Calculated properties

Compound	Symmetry	Case	Theory	Theoretical lowest direct bandgap [eV]	measured
Mg5ZnO6	Cmmm	-	HSE06@PBE	5.610	-
Cu2ZnHfSe4	I-42m	at 4 GPa	revPBE	1.036	-
Cs5RbBr6	P2/m	on the lattice of Cs5RbI6	HSE06	4.790	-
ordered Hf0.5Zr0.5Se2	-	atomically thin sheet	GLLB-SC	1.117	-
AgTaO3	Pm-3m	-	HSE06@PBE	4.189	-
LiAlS2	P3m1	+1.5% biaxial strain in the (0001) plane	WC	1.331	-
SnZnO2	P4mm	at 2 GPa	LDA	1.127	-
MgSnZn2O4	P-42m	+1.6% uniaxial strain along [001], other dimensions held	PBE	0.984	-
ordered Mg0.6Zn0.4O	R-3m	-	LAK	3.125	-
Sc4Al3N7	R-3m	+2% biaxial strain in the (0001) plane	BLYP	1.789	-
2H-SiC	-	-1.5% uniaxial strain along [11-20], other dimensions held	LDA	3.928	unstrained SiC (cubic, F-43m): smallest direct gap 6.0 eV (300 K)
P-AuBr	-	-	HSE06@PBE	2.406	-
ordered Si0.5Ge0.5	Imm2	-1.5% biaxial strain in the (100) plane	GLLB-SC	1.264	-
Ca2TiSiO6	Fm-3m	-	HSE06	4.076	-
Sr2ZrPbO6	C2/m	-	HSE06@PBE	3.645	-
InAl2P3	Cmc21	-	HSE06@PBE	2.650	-
YInGa4N6	Cm	+2.4% biaxial strain in the (010) plane	HSE06@PBE	2.244	-
K2NaGaP2	Ibam	+1.5% uniaxial strain along [010]	HSE06@PBE	1.955	-
Al3NP2	P3m1	on the lattice of Ga3NP2	B3PW91	1.294	-
Y2ScAlO6	P-6m2	at 1.5 GPa	GW (G₀W₀@PBE)	5.482	-
MgSnO2	P4mm	at 6 GPa	HSE06@PBE	2.343	-
Pb2ZrSnO6	Amm2	-	PBE	2.114	-
H2SO3	P1	-	HSE06@PBE	7.112	-
ordered In0.5Al0.5As0.25Sb0.75	Pmm2	-1.6% biaxial strain in the (100) plane	PBE	0.459	-
BiTaO4	Cmmm	-	GW (G₀W₀@PBE)	2.561	BiTaO4 (P-1): band gap 3.06 eV (powder, UV-vis diffuse reflectance)
alpha-MgH2	P42/mnm	-	PBE0	6.451	-
tetragonal perovskite BaTiO3	-	+2% biaxial strain in the (001) plane	GW (G₀W₀@PBE)	3.651	unstrained BaTiO3 (tetragonal, P4mm): smallest direct gap 3.05 eV (single crystal, 298 K, from k^2 extrapolation, optical absorption edge)
Ba3Si6N2O12	P-3	+1% uniaxial strain along [1-100]	PBEsol	4.922	-
YLuAl2O6	P-3m1	-2.4% biaxial strain in the (0001) plane	r2SCAN	4.981	-
SrSeO4	F-43m	-	HSE06@PBE	4.784	-
anatase TiO2	-	at 2 GPa	HSE06	3.925	TiO2 (anatase, I41/amd) at ambient pressure: smallest direct gap 3.5 eV
InScAl2O6	I-42m	on the lattice of YScAl2O6	PBE	1.672	-